Computed values

Formula; Symmetry; Case; Functional; Remark; Atomic volume [Å3/atom]; experiment
trigonal selenium; -; +1% biaxial strain in the (0001) plane; PBE+D3(BJ); doubtful: it relaxed to a cell whose proportions differ from the given one's by over 8%; 24.8; unstrained Se (P3121): volume = 27.26 Å³/atom (diffraction)
SiC (silicon carbide); P6_3mc, No. 186; started as P63mc (form 1); GGA-PBE; -; 10.5; SiC (R3m): volume = 10.33 Å³/atom (diffraction)